Task: estimate the PBEsol result for the (010) surface of Ti2Ni2GeSi (space group P21/m) (5.5 Å film).
Answer: surface energy γ 2.63 J m⁻²

Task: estimate the r2SCAN result for a sheet of TaNbS4.
Answer: length of lattice vector a 3.345 angstrom, average nearest-neighbor distance ⟨d_NN⟩ 2.466 angstrom, z_max − z_min of the atomic positions 3.145 angstrom, average distance from Ta to its 6 nearest neighbors 2.472 angstrom and average distance from Nb to its 6 nearest neighbors 2.482 angstrom

Q: What does PBEsol give for a substitutional Ge impurity at the Sb site in hexagonal rubidium antimonide (1 in 6) (remark: doubtful: the moment doesn't fit the electron count, so bands are partly filled on this k-mesh)?
A: The net μ_spin per cell is 1.249 μB and the largest local magnetic moment (spin contribution) is 0.312 μB.

Task: estimate the PBEsol result for a neutral missing Si atom (site 1 of 5) in C6Si5Sn (space group P3m1) (48-atom cell).
Answer: net μ_spin per cell 0.025 μB and largest local magnetic moment (spin contribution) 0.003 μB

Q: What does PBEsol give for the (100) C3N3Nb4V2 surface (space group C2/m) (9.1 Å film)?
A: The electron work function is 3.88 eV.

Task: estimate the optB88-vdW result for a 2D form of Ga2I2P2Zn.
Answer: valence band maximum below the vacuum level 5.60 eV

Task: estimate the vdW-DF2 result for a 2D form of graphite (carbon) (space group P63/mmc) (1 layer).
Answer: electron work function 4.51 eV
Experimentally, C (monolayer graphene, P63/mmc) has a work function of 4.52 eV (monolayer, scanning Kelvin probe force microscopy).

Task: estimate the PBE result for N substituting for O (site 4 of 4) in YScSi2O7 (space group C2) (4.76% N).
Answer: net μ_spin per cell 1 μB and largest local magnetic moment (spin contribution) 0.902 μB